DFT results

optPBE-vdW predicts that a substitutional hafnium impurity in fcc gold (1 of 27 replaced) has an electronic density of states near the Fermi level (within about 0.4 eV) of 0.374 states/eV per atom.
LDA predicts that Pd substituting for Ni in L10 NiPt (P4/mmm) (1 in 16) has an electronic density of states near the Fermi level (within about 0.4 eV) of 1.732 states/eV per atom, a DOS spin polarization near EF of -15.82 %, a total spin moment ms of the cell of 8.615 Bohr magnetons and a largest atomic spin magnetic moment of 0.426 Bohr magnetons.
WC gives the (0001) AuPt2 surface (P-3m1) (slab thickness = 20.9 Å) (remark: doubtful: it includes the strain energy of another functional's geometry) a surface energy γ of 1.64 J/m².
PBEsol gives the (10-10) Mg4Ca3 surface (P6_3/m) (slab thickness = 8.1 Å) a work function of 2.88 eV.
N12 gives the (11-20) surface of Zr2WVC4 (R3m) (7.9 Å film) an electronic density of states near the Fermi level (within about 0.2 eV) of 0.408 states/eV per atom.
LDA predicts that the (100) PtGeS surface (Pca2_1) (slab thickness = 8.8 Å) (remark: doubtful: it includes the strain energy of another functional's geometry) has a surface energy γ of 1.37 J/m².
PET-MAD-S 1.6 (machine-learned potential) gives a neutral vacancy on the scandium sublattice (10-fold site) in Ga2AgSc8 (C2/m) (pure-element reservoirs, 33-atom supercell) an E_form of 0.85 eV.
r2SCAN predicts that Sc4Au2AgGa (R-3m) has a ΔEf of -0.69 eV/atom.
rVV10 predicts that a 2D sheet of ScLiI4 (C2/m) (2-layer slab) (remark: doubtful) has a harmonic mean of the directional hole effective masses of 0.688 m_0.
r2SCAN predicts that the (100) Zn2Cu4Y surface (I4/mmm) (slab thickness = 6.4 Å) has a surface energy γ of 1.53 J/m².
HSE06 predicts that a neutral vacancy on the silver sublattice (site 3 of 3) in InAg3 (C2/m) (In-rich limit, 32-atom supercell) (remark: doubtful: it includes the strain energy of another functional's geometry) has an E_form of 0.50 eV.
SOGGA gives bromine at the sulfur position in Nb4TaSe2S2 (C2/m) (1 of 6 replaced) a ΔE_sub of 2.13 eV.
r²SCAN-L predicts that Al5NiHf (P4/mmm) has an electronic density of states near the Fermi level (within about 0.4 eV) of 0.365 states/eV per atom.
SevenNet-0+D3(BJ) (machine-learned potential) predicts that arsenic at the selenium position (6-fold site) in Sb2Se2Te (R3m) (1 of 14 replaced) has a ΔE_sub of 0.69 eV.
HSE06 gives Ni3IrB2 (C2/m) an electronic density of states near the Fermi level (within about 0.4 eV) of 0.412 states/eV per atom.
PBEsol gives bismuth at the barium position in Ruddlesden-Popper ZrBa2O4 (1 of 10 replaced) a total spin moment ms of the cell of 1 Bohr magnetons and a largest atomic spin magnetic moment of 0.157 Bohr magnetons.
PET-OMat-S (machine-learned potential) gives the (010) MoBa3O6 surface (C2/m) (slab thickness = 12.1 Å) (remark: doubtful: the cells may differ in a second way, such as a distortion that only some of them made, so their differences needn't come from the stated change) a surface energy γ of 0.56 J/m².
B1WC gives tellurium at the iodine position in CaI2 (calcium iodide) (R-3m) (1 of 24 replaced) a calculated widest DOS gap near the Fermi level EF of 2.755 eV, a calculated electronic gap between occupied and empty levels of 1.436 eV and a total spin moment ms of the cell of 1 Bohr magnetons. As measured, undoped CaI2 (P-3m1) has a band gap of 6.0 eV.
PET-MAD-S 1.6 (machine-learned potential) predicts that the (101) NbSiSb surface (P4/nmm) (slab thickness = 9.9 Å) has a surface energy γ of 1.65 J/m².
r²SCAN+SOC predicts that magnesium at the zirconium position (6-fold site) in hexagonal zirconium monoxide (1 of 18 replaced) has an electronic density of states near the Fermi level (within about 0.4 eV) of 0.184 states/eV per atom.
LDA predicts that the (11-20) Sn4AgAuPd2 surface (P-3m1) (slab thickness = 10.4 Å) has an electronic density of states near the Fermi level (within about 0.2 eV) of 0.406 states/eV per atom.
optB88-vdW gives a 2D sheet of LaHCl2 (R3m) (layer count 1) a CBM depth below vacuum of 3.60 eV.
r²SCAN-L gives the neutral cesium self-interstitial in ordered Cs0.5K0.5InPb (P4mm) (pure-element reservoirs, 24-atom supercell) (remark: doubtful: it includes the strain energy of another functional's geometry) an E_form of 0.91 eV.
r²SCAN+D3(BJ) predicts that a neutral platinum antisite on the titanium site (site 2 of 2) in ordered TiPtGe0.25Si0.75 (I-42m) (pure-element reservoirs, 24-atom supercell) has an E_form of 4.51 eV.
PBEsol gives ZnCu2Sc2 (P4/mbm) a V/N of 16.4 Å³/atom.
SOGGA predicts that the (100) surface of WRh3 (I4/mmm) (7.6 Å film) has a work function of 4.95 eV.
PBEsol gives the (110) surface of MnFe3Co (Imm2) (4.0 Å film) (remark: doubtful) a total magnetic moment per atom of 0.78 μB/atom.
r2SCAN predicts that a neutral Y vacancy in Y3PdIn5 (P31m) (27-atom cell, from the pure elements) has an E_form of 3.05 eV.
optPBE-vdW gives a neutral He interstitial in ScHfIrCo (F-43m) (32-atom cell, from the pure elements) (remark: doubtful: it includes the strain energy of another functional's geometry) an E_form of 3.95 eV.
PBEsol predicts that U2N2Te (I4/mmm) has a cell length a of 3.829 Å, a length of lattice vector c of 12.37 Å, a density of 11.57 g/cm3, an average nearest-neighbor distance of 2.451 Å and a minimum interatomic distance of 2.230 Å. As measured, it has a = 3.963 Å and a density of 10.64 g/cm³ ((Na0.25Bi0.75)2O2Cl type, X-ray density).
LDA gives bromine at the tellurium position (site 3 of 3) in ZrTe3 (zirconium tritelluride) (P2_1/m) (1 of 24 replaced) a ΔE_sub of -1.04 eV.
MACE-MPA-0 (machine-learned potential) gives La3Ag2 (Fmmm) a bulk modulus of 36 GPa.